compound	symmetry	system	measured	method	remark	result
trigonal Cd4SSe5Zn2	P3m1, no. 156	-	-	HSE06@PBE	-	calculated minimum vertical band gap 1.499 eV
trigonal Bi2ClPY2	P3m1, no. 156	-	-	optB88-vdW	-	N(E) within ~0.4 eV of EF 0.668 states/eV per atom
monoclinic ordered HfTa0.5Nb0.5C2	P2/m, no. 10	-	-	revPBE	-	N(E) within ~0.4 eV of EF 0.286 states/eV per atom
trigonal AlGa2In3P6	P31m, no. 157	(0001) plane strained biaxially by +1%	-	DFT-PBEsol	-	calculated band-gap energy 0.89 eV
tetragonal ordered In0.5Al0.5Sb	P-4m2, no. 115	+0.8% uniaxial deformation along [001]	-	DFT-r2SCAN	-	directional harmonic mean hole mass ⟨1/mh*⟩⁻¹ 0.121 m0; E_strain 0.317 meV/atom; uniaxial stress σ (positive in tension) 0.401 GPa
monoclinic ordered Mg2Cd0.5Zn0.5As2	Pm, no. 6	(100) plane strained biaxially by -1.5%	-	HSE06@PBE	-	calculated minimum vertical band gap 1.039 eV
CdZnS2	P63mc	+1% biaxial strain in the (10-10) plane	-	DFT (LDA)	-	CBM effective mass 0.14 m0
Li2TaNbO6	R3	+3% uniaxial strain along [0001]	-	DFT-PBE	-	volume 11.0 A^3/atom
tetragonal ordered Si1.5Ge0.5C	I-4m2, no. 119	-0.8% uniaxial deformation along [110]	-	DFT-PBEsol	-	volume 13.1 A^3/atom
TiV3O8	C2/m	+2.25% shear strain between [100] and [010]	-	DFT-PBEsol	-	mean NN distance 1.899 Å; minimum distance from O to its nearest neighbors 1.885 Å; maximum first-shell bond length around oxygen 1.965 Å
orthorhombic ordered In0.5Al0.5N	Pmn21, no. 31	-	-	DFT-PBEsol	-	lowest zone-center optical phonon frequency (negative if imaginary) 99.84 cm-1
tetragonal Nb2P3Ta	I4/mmm, no. 139	under 12 GPa pressure	-	DFT-PBEsol	-	volume 15.0 A^3/atom
ZrWO5	P1	-	-	MACE-MPA-0 (machine-learned potential)	-	volume 15.0 A^3/atom
trigonal LaO3Y	P-3m1, no. 164	(0001) plane strained biaxially by +1.5%	-	DFT-PBEsol	-	lattice strain Δd/d0 of the (0001) planes -1.821 %
chalcopyrite InGaP2	I-42d	+3% biaxial strain in the (001) plane, other dimensions held	-	DFT-PBEsol	-	E_strain 19.59 meV/atom; mean in-plane normal stress in the tension-positive convention 4.437 GPa
trigonal CN2Nb2Ti	P3m1, no. 156	-1.2% uniaxial deformation along [11-20]	-	SevenNet-l3i5 (machine-learned potential)	-	volume 10.6 A^3/atom
monoclinic ordered Si0.5Ge2.5N4	Pm, no. 6	(001) plane strained biaxially by +0.5%	-	DFT (LDA)	-	E_strain 0.547 meV/atom; mean in-plane normal stress in the tension-positive convention 1.870 GPa
tetragonal Mg2PdZn	P4/mmm, no. 123	+0.5% uniaxial deformation along [001]	-	revTPSS	-	volume 16.3 A^3/atom
anatase HfO2	I41/amd	-	HfO2 (monoclinic, P21/c): smallest direct gap = 5.61 eV (powder, 300 K, diffuse reflectance)	DFT-PBE	-	calculated minimum vertical band gap 4.676 eV
rhombohedral CGeSiSn	R3m, no. 160	-1% uniaxial deformation along [0001]	-	rSCAN	-	N(E) within ~0.2 eV of EF 0.022 states/eV per atom
white tin (Sn)	-	(001) plane strained biaxially by +1.5%	-	GFN1-xTB (tight binding)	-	E_strain 8.345 meV/atom; mean in-plane normal stress in the tension-positive convention 3.577 GPa
orthorhombic AsBInP	Pmn21, no. 31	-	-	DFT-PBEsol	doubtful: the gap is so narrow that the bands may be crossed or inverted	calculated band-gap energy 0.10 eV
orthorhombic GeHfO8Zr2	Pmm2, no. 25	-	-	DFT-PBE	-	directional harmonic mean hole mass ⟨1/mh*⟩⁻¹ 1.421 m0
monoclinic AgBi3Na2S6	C2/m, no. 12	-	-	DFT-PBE	-	lattice parameter a 20.97 Å; unit cell dimension b 4.053 Å; lattice parameter c 7.126 Å; density 5.649 g/cm³; mean NN distance 2.824 Å; conventional-cell β 109.2 deg